Within r2SCANh, Sr$_2$Sc$_2$Ag$_2$Te$_3$Se$_3$ in Amm2, #38 is found to have a calculated E$_g$ of 1.40 eV.
Within HSE06 hybrid DFT, Mg$_4$Zn$_{11}$CdSe$_{16}$ in I$\bar{4}$m2, #119 is found to have a calculated widest gap in the density of states around E$_F$ of 2.538 eV and a calculated E$_{LUMO}$ − E$_{HOMO}$ of 2.538 eV.
Within r2SCAN+rVV10, the (010) InGaNAs surface in Cm, #8 (slab thickness = 3.7 Å) (remark: doubtful: it includes the strain energy of another functional's geometry) is found to have a surface energy per unit area of 0.39 J/m^2.
Within SCAN, Cs$_3$RbPd$_2$H$_8$ in P$\bar{4}$, #81 is found to have an electron effective mass m* of 1.09 m₀.
the (11$\bar{2}$0) SrRh$_2$O$_6$ surface in P$\bar{3}$1m, #162 (slab thickness = 7.8 Å) was studied in r2SCAN+D3(BJ)-ATM, where its magnetization M equals 0.15 Bohr magnetons per atom.
WMo9Ge6 in C2 was studied in r2SCAN meta-GGA, where its electronic density of states near the Fermi level (within about 0.4 eV) equals 0.639 states/eV per atom.
Within AM05, ZrNb$_2$V$_3$Ir$_2$ in C2, #5 is found to have a calculated E$_g$ of 0.00 eV.
Within DFT (PBEsol), LiAgMn$_2$TiSe$_6$ in P312, #149 is found to have a magnetization M of 0.64 Bohr magnetons per atom.
A neutral C vacancy in ScCo2NiC in P4/mmm (30-atom cell) was studied in SOGGA, where its electronic density of states near the Fermi level (within about 0.4 eV) equals 0.568 states/eV per atom.
Within HSE06 hybrid DFT, the (001) CeRuSn surface in C2/m, #12 (slab thickness = 9.6 Å) (remark: doubtful: it includes the strain energy of another functional's geometry) is found to have a surface energy per unit area of 1.15 J/m^2.
the (010) Mg$_6$Pd$_5$Sn surface in Immm, #71 (slab thickness = 10.0 Å) was studied in DFT (PBEsol), where its work function equals 3.34 eV.
Within DFT (PBEsol), Sb incorporated on the Sn sublattice in In$_2$SnS in I$\bar{4}$2d, #122 (1 out of 8) is found to have a ΔE$_{sub}$ of 0.09 eV.
Within WC, the (110) TiVZn$_4$ surface in P4/mmm, #123 (slab thickness = 9.6 Å) (remark: doubtful) is found to have a work function of 3.45 eV.
Within DFT (PBEsol), a neutral vacancy on the Nb sublattice in LiNb$_2$O$_4$ in Pnnm, #58 (28-atom supercell) is found to have an electronic density of states near the Fermi level (within about 0.4 eV) of 0.343 states/eV per atom.
Ta$_3$S$_5$ in P1, #1 was studied in DFT (PBEsol), where its bulk modulus K equals 98 GPa.
Au incorporated on the Ag sublattice (next to 8 Ag and 4 Cu) in Ag$_4$Cu in I4/mmm, #139 (1 out of 20) was studied in r2SCAN meta-GGA, where its electronic density of states near the Fermi level (within about 0.4 eV) equals 0.252 states/eV per atom.
Within HSE06 hybrid DFT, Al incorporated on the Ge sublattice (site 5 of 7) in Ge$_7$C$_5$ in Cm, #8 (1 out of 21) is found to have a ΔE$_{sub}$ of -0.96 eV.
Within DFT (PBEsol), a (11$\bar{2}$0)-oriented slab of W$_2$Al (parent-cubic {110} orientation, with a thickness of about 13 Å) is found to have a cell length a of 2.708 Å, a lattice parameter b of 7.666 Å, a mean distance to the closest neighbouring atom of 2.627 Å and a thickness t measured between outermost atomic centres of 11.30 Å.
K$_2$FeC$_4$O$_4$ in Fddd, #70 was studied in r2SCAN meta-GGA, where its calculated widest gap in the density of states around E$_F$ equals 3.864 eV and its calculated E$_{LUMO}$ − E$_{HOMO}$ equals 3.864 eV.
Ag$_3$In in Pmmn, #59 was studied in r2SCAN meta-GGA, where its cell volume per atom equals 18.4 Å3/atom. Measurements on Ag3In (Pm-3m) find a volume of 17.79 Å³/atom (diffraction).
Within BEEF-vdW, Sc$_4$Rh$_2$CuZn in R$\bar{3}$m, #166 is found to have an electronic density of states near the Fermi level (within about 0.4 eV) of 0.675 states/eV per atom.
the (110) BaSr$_2$Zn surface in P4mm, #99 (slab thickness = 5.7 Å) was studied in r2SCAN meta-GGA, where its surface energy per unit area equals 0.40 J/m^2.
Within HSE06 hybrid DFT, the (001) surface of CaTiF6 in Fm-3m (8.2 Å film) is found to have an ionization energy of 11.15 eV.
Within HSE06 hybrid DFT, the (010) surface of ZrMoSi in Pnma (7.0 Å film) is found to have an electronic density of states near the Fermi level (within about 0.2 eV) of 0.429 states/eV per atom.
A neutral Y vacancy (next to 2 P and 3 S) in Y8P3S4 in C2/m (30-atom cell) was studied in r2SCAN meta-GGA, where its mean outward displacement of first-shell atoms from the defect site equals 0.025 Å and its maximum atomic displacement in the host lattice equals 0.074 Å.
Within DFT (PBEsol), a neutral Sr vacancy (16-fold site) in SrPt3 in R-3m (36-atom cell) is found to have an electronic density of states near the Fermi level (within about 0.4 eV) of 0.583 states/eV per atom.
the (010) Mg$_3$HfTi$_2$N$_6$ surface in C2/m, #12 (slab thickness = 9.2 Å) was studied in HSEsol, where its ionization energy equals 5.05 eV.
Within r2SCAN+rVV10, a neutral vacancy on the O sublattice (site 1 of 3) in Sr$_2$LaMn$_2$O$_7$ in I4/mmm, #139 (48-atom supercell) is found to have an electronic density of states near the Fermi level (within about 0.4 eV) of 0.103 states/eV per atom, a spin polarisation in the vicinity of the Fermi level of 99.59 %, a total spin moment per cell of 30 μB and a maximum local spin moment of 3.343 μB.
Within HSEsol, Ba$_3$Os$_2$RuRh$_3$P$_6$ in F222, #22 is found to have an electronic density of states near the Fermi level (within about 0.4 eV) of 0.293 states/eV per atom and a ΔE$_{mix}$ vs. I$\bar{4}$m2 BaRuRhP$_2$ and I$\bar{4}$m2 BaOsRhP$_2$ of -1.889 meV per atom.
the (110) Hg$_2$InSe surface in C2/m, #12 (slab thickness = 7.8 Å) was studied in HISS, where its ionization energy equals 5.03 eV.
A (110)-oriented slab of WNi$_2$ (approximately 11 Å thick, {111} in cubic notation, with cobalt replacing the outermost nickel) was studied in DFT (PBEsol), where its mean distance to the closest neighbouring atom equals 2.470 Å, its thickness t measured between outermost atomic centres equals 8.424 Å and its distance from a substituent to the closest unsubstituted atom of the slab equals 2.437 Å.
Within HSE06 hybrid DFT, a neutral P antisite on the As site (site 2 of 2) in In$_3$PAsSb in Pm, #6 (24-atom supercell, referenced to the pure elements) (remark: doubtful: it includes the strain energy of another functional's geometry) is found to have a formation energy of 0.21 eV.